DFT results

At the DFT-PBEsol level, ordered In₀.₅GaAl₀.₅O₃ in Cm shows a theoretical lowest direct band-gap energy E_dir of 2.049 eV.
At the DFT-PBEsol level, Ti₂ZrPb₃O₉ in P4/mmm shows a conduction-band effective mass of 0.72 m_0.
According to PET-OMat-S+D3(BJ) (machine-learned potential), PdSr₂O₃ in Immm (ε_[001] = -1%, uniaxial) has an atomic volume of 15.0 A^3/atom. When unstrained PdSr2O3 (Immm) is measured, the volume is 15.10 Å³/atom (diffraction).
At the DFT-PBEsol level, Sc2In3AlN6 in Pmm2 (at 4 GPa) shows a theoretical band-gap energy of 1.05 eV.
According to DFT-PBE, ordered TiSe₀.₅S₀.₅ in Imm2 (biaxial ε_∥ = +0.75%, (100) plane) has an atomic volume of 16.2 A^3/atom.
According to DFT-PBEsol, ordered Hf₀.₂₅Zr₀.₇₅O₂ in P4̄m2 (biaxial ε_∥ = +3%, (001) plane) has a theoretical band-gap energy of 3.46 eV.
At the RPBE level, Ni in Im-3m (remark: doubtful: the cell is unstable against strain in DFT) shows a second-order elastic constant C11 of 127.8 GPa, a second-order elastic constant C12 of 201.7 GPa and a second-order elastic constant C44 of 146.9 GPa.
According to DFT-PBEsol, SrCdF4 in P4/mmm (on the lattice of SrPbF4) (remark: without LO-TO splitting) has an ω_max(Γ) of 318 cm^-1.
At the DFT-r2SCAN level, MnNa₄KO₄ in Pmn2₁ shows a theoretical E_g sampled on the k-grid (possibly larger than the full-zone gap, set to 0 when less than 0.1 eV) of 1.36 eV.
At the HSE06@PBE level, orthorhombic BaBr2 in Pnma (at 4 GPa) shows a theoretical band-gap energy of 5.05 eV.
According to revPBE, SiP2O7 in P63/m (started as P63) (remark: doubtful: it includes the strain energy of another functional's geometry) has a formation energy of -2.02 eV atom⁻¹.
At the PET-OMat-S (machine-learned potential) level, PbGaTi₆ in P6̄m2 (ε_[112̄0] = +2%, uniaxial) shows an energy difference ΔE with respect to the unstrained lattice of 0.213 meV/atom and a uniaxial tensile stress (negative in compression) of 0.275 GPa.